Computed values

InGaS2 in #187; PET-OMat-S+D3(BJ) (machine-learned potential); min. optical phonon freq. at Γ (imag. as negative) 21.56 cm-1
In6As in R-3m; r²SCAN+SOC; theoretical E_g 0.00 eV
Ga2AlBN4 in P3m1, at 8 GPa; GW (G0W0@PBEsol); theoretical E_g 4.70 eV
InAlO3 in #194, on the lattice of InGaO3; GGA-PBEsol; theoretical E_g 1.78 eV
Cs2AuCuO2 in C2/m; r2SCAN meta-GGA; bulk modulus 20 GPa
Si2SeCTe5 in #156; DFT-LDA; electronic DOS in a window of about ±0.2 eV centered on the Fermi energy 0.128 states/eV per atom
β-Mg3As2 in #164, -1% biaxial strain in the (10-10) plane; GGA-PBEsol; volume per atom 20.8 A^3/atom [observed: unstrained Mg3As2 (Pn-3m): volume 22.70 Å³/atom (diffraction)]
Si2VMo2N5 in #160; PET-OMat-S (machine-learned potential); ΔH_f -0.45 eV per atom
NiWO4 in #13; GGA-PBE (remark: doubtful); harmonic average of the effective mass of holes over crystal directions 2.444 m0
LaB12Pb in #123; MACE-MPA-0 (machine-learned potential); volume per atom 10.5 A^3/atom
Ag2PbSnSe4 in #82, +1.12% shear strain between [110] and [001]; PBE+D3(BJ) (remark: doubtful); harmonic average of the effective mass of holes over crystal directions 0.730 m0
CdZnSeTe in #156; PBE+D3(BJ); theoretical E_g 0.74 eV
Na2TlAlCl6 in #123; PET-MAD-S 1.6 (machine-learned potential); ΔH_f -1.40 eV per atom
ScSbSe2Te, 2D form, +1% biaxial strain in its plane; rSCAN; theoretical E_g 1.32 eV
Ag2AsO3F in #15; GGA-PBEsol; volume per atom 14.0 A^3/atom
FeCoNi in #44, +3% uniaxial strain along [010], other dimensions held; DFT-LDA (remark: doubtful); electronic DOS in a window of about ±0.2 eV centered on the Fermi energy 1.442 states/eV per atom; spin polarization near the Fermi level -30.85 %